DFT results

HSE run on Ba2Cu2ThSe5 [C2/m] finished: calculated direct band gap = 1.48 eV
HSE run on Sr3(AsO4)2 [R-3m] finished: calculated direct band gap = 6.21 eV
HSE run on SiAsTe₃ [P2/m, No. 10] finished: calculated direct band gap = 1.63 eV
HSE run on AgAuBr4 [C2/c] finished: calculated direct band gap = 1.48 eV
r2SCAN+U+rVV10 run on SrFeScO₄ [P2₁/m, No. 11] finished: calculated direct band gap = 2.46 eV
r2SCAN+U run on FeCrO₃ [P2₁/c, No. 14] finished: calculated direct band gap = 1.99 eV; vs lab value: FeCrO3 (alloy, R-3c): band gap 1.67 eV (diffuse reflectance at room temperature)
r2SCAN+rVV10 run on vanadium(III) oxychloride (VOCl) [Pmmn, No. 59] finished: calculated direct band gap = 0.93 eV; vs lab value: band gap 2.0 eV (bulk)
HSE run on Rb2LiGaF6 [Fm-3m] finished: calculated direct band gap = 8.97 eV
HSE run on K4Au2O [I4/mmm] finished: calculated direct band gap = 1.78 eV, ρ_calc = 4.01 g/cm³, decomposition energy ΔEd (compound minus competing phases) = 5 meV/atom
HSE run on AcCl₂F [P6₃/mmc, No. 194] finished: calculated direct band gap = 6.05 eV
HSE run on ZrBrCl₂ [Pmmn, No. 59] finished: calculated direct band gap = 1.13 eV
HSE run on Rb3Au3PbTe [R3m] finished: calculated direct band gap = 1.07 eV
r²SCAN run on LiMn₂AgAs₂ [P4₂22, No. 93] finished: calculated direct band gap = 0.88 eV
r²SCAN run on KNb₃O₆ [P6̄2m, No. 189] finished: calculated direct band gap = 0.39 eV
GGA-PBE run on silicon pyrophosphate (SiP₂O₇) [P6₃/mmc, No. 194] finished: calculated direct band gap = 4.88 eV
HSE run on CsLu₂F₇ [R3̄m, No. 166] finished: calculated direct band gap = 9.08 eV
HSE run on Y3O3BrCl2 [Cmme] finished: calculated direct band gap = 6.08 eV
r²SCAN run on potassium plumbate (K₂PbO₃) [P6₃/mcm, No. 193] finished: calculated direct band gap = 1.79 eV
HSE run on Cs₂KIrF₆ [Fm3̄m, No. 225] finished: calculated direct band gap = 4.70 eV
HSE run on vanadium pentoxide (V₂O₅) [Fdd2, No. 43] finished: calculated direct band gap = 4.29 eV; vs lab value: V2O5 (Pmmn): smallest direct gap 2.3 eV (powder, diffuse reflectance)
r2SCAN+rVV10 run on Tl2Cu2HfSe4 [C2/m] finished: calculated direct band gap = 0.33 eV
HSE run on BaHPO₄·H₂O [P1, No. 1] finished: calculated direct band gap = 7.48 eV
HSE run on Y₂CuTe₃I [P3m1, No. 156] finished: calculated direct band gap = 1.79 eV
r2SCAN+U run on LiMgNiF₆ [Cmm2, No. 35] finished: calculated direct band gap = 0.70 eV
r2SCAN0 run on RbLi₃F₄ [P6̄2c, No. 190] finished: calculated direct band gap = 9.27 eV, ρ_calc = 2.65 g/cm³, decomposition energy ΔEd (compound minus competing phases) = 49 meV/atom
HSE run on RbMn₂AsS [I4mm, No. 107] finished: calculated direct band gap = 2.05 eV, ρ_calc = 3.95 g/cm³
r2SCAN+rVV10 run on PdNb₂S₅ [Cmcm, No. 63] finished: calculated direct band gap = 0.06 eV
HSE run on Tl₃TaO₄ [P6₃, No. 173] finished: calculated direct band gap = 4.03 eV, ρ_calc = 6.40 g/cm³, decomposition energy ΔEd (compound minus competing phases) = 15 meV/atom
GGA-PBE run on KAlTe2 [I4/mcm] finished: calculated direct band gap = 1.77 eV
r2SCAN+rVV10 run on SrGeO2Se [Cm] finished: calculated direct band gap = 2.76 eV
GGA-PBE run on strontium tetraborate (SrB₄O₇) [C2, No. 5] finished: calculated direct band gap = 7.49 eV
HSE run on silver cadmium iodide (Ag₂CdI₄) [I4̄2m, No. 121] finished: calculated direct band gap = 2.83 eV